| Compound | Space group | Case | Method | Remark | Result | measured |
|---|---|---|---|---|---|---|
| Ca3CdRu2Zn6 | R3m | - | vdW-DF-cx | - | density of states within about 0.4 eV of the Fermi level 0.440 states/eV per atom | - |
| LiTiPdIn | F-43m, No. 216 | - | PET-OMAD-S (machine-learned potential) | without LO-TO splitting | top optical phonon 393 cm⁻¹ | - |
| Ba3SrTa2O9 | P-3m1, No. 164 | - | HSE06 | - | theoretical band gap 5.05 eV | - |
| wurtzite BeSe | - | +1.5% shear strain between [1-100] and [11-20] | WC | - | theoretical band gap 3.09 eV | unstrained BeSe (F-43m): band gap 4.2 eV |
| Ga5P4Sb | I-4m2, No. 119 | on the lattice of In5P4Sb | r2SCAN | - | mean distance to the nearest neighbour 2.596 Å; mean distance from the Ga site to its 4 nearest neighbours 2.615 Å | - |
| PtGe | P213 | - | PET-OMAD-S (machine-learned potential) | - | volume 16.0 Å³ per atom | PtGe (Pnma): volume 16.08 Å³/atom (diffraction) |
| TiSnTaSe6 | P3m1, No. 156 | -1% biaxial strain in the (10-10) plane | HSE06+D3(BJ) | - | volume 21.4 Å³ per atom | - |
| LaTi2CoPd | I4mm, No. 107 | - | MACE-MPA-0 (machine-learned potential) | - | energy of formation -0.36 eV per atom | - |
| La10MgCd | I4/mmm, No. 139 | - | HSE06 | - | volume 36.2 Å³ per atom | - |
| Mn3Pb | P6_3/mmc, No. 194 | - | vdW-DF2 | - | energy of formation 0.45 eV per atom | - |
| W3TiSe4Te4 | Pmm2, No. 25 | - | r2SCAN+rVV10 | - | density 8.333 g/cm³; mean distance to the nearest neighbour 2.598 Å; lattice constant a 3.456 Å; lattice constant b 13.63 Å; lattice constant c 6.033 Å; mean distance from the Ti site to its 6 nearest neighbours 2.631 Å | - |
| FeRu3Ga12 | Amm2 | +3.6% biaxial strain in the (001) plane | HSE06 | - | lattice constant a 6.884 Å; lattice constant b 9.361 Å; lattice constant c 8.894 Å; density 6.929 g/cm³; mean distance to the nearest neighbour 2.451 Å; shortest distance from Ru to its first shell of neighbours 2.381 Å | - |
| Ba2RuTaO6 | Fm-3m, No. 225 | - | rev-vdW-DF2 | doubtful: it includes the strain energy of another functional's geometry | energy of formation -2.73 eV per atom | - |
| Si2TeS3 | C2, No. 5 | - | PET-MAD-S 1.6 (machine-learned potential) | - | volume 25.5 Å³ per atom | - |
| tetradymite-type Hf2PTe2 | R-3m | - | rVV10 | - | bulk modulus 45 GPa | - |
| MgZn2O3 | P3m1, No. 156 | +3% biaxial strain in the (0001) plane | r2SCANh | - | theoretical band gap 2.57 eV | MgZn2O3 (alloy, P63mc): band gap 3.99 eV (film, optical transmission) |
| SrMgPO4F | C2/c | - | PBEsol | without LO-TO splitting | top optical phonon 1027 cm⁻¹ | - |
| Pb2Cd2SeSTe2 | Pm, No. 6 | - | r2SCAN | - | energy of formation -0.55 eV per atom | - |
| K2FeGeTe4 | I-42m, No. 121 | +1% uniaxial strain along [001], other dimensions held | HSE06 | - | largest spin moment on one atom 3.589 μB; energy relative to the unstrained cell 0.136 meV/atom; uniaxial stress, positive in tension 0.670 GPa | - |
| ZrAl2Si2 | P-3m1, No. 164 | - | PBEsol | without LO-TO splitting | top optical phonon 409 cm⁻¹ | - |
| Sc2InY2N5 | C2/m, No. 12 | - | PET-OMAD-S (machine-learned potential) | - | bulk modulus 171 GPa | - |
| K2AuCuS2 | C2/m, No. 12 | - | PET-OMat-S+D3(BJ) (machine-learned potential) | - | shear modulus (Hill average) 8.86 GPa; Young's modulus (Hill average) 23.31 GPa; Poisson's ratio (Hill average) 0.315; longitudinal speed of sound in a polycrystal 2.850 km/s; transverse speed of sound in a polycrystal 1.481 km/s; elastic Debye temperature 163.3 K | - |
| Cd2BeZnS2Se2 | Pm, No. 6 | - | r2SCAN | - | mean electronic relative permittivity 5.731; long-wavelength refractive index (mean over directions) 2.394 | - |
| Y10PN | P2/m, No. 10 | +3% biaxial strain in the (001) plane | HISS | - | density of states within about 0.4 eV of the Fermi level 1.036 states/eV per atom; energy relative to the unstrained cell 20.62 meV/atom; mean in-plane stress, positive in tension 3.457 GPa | - |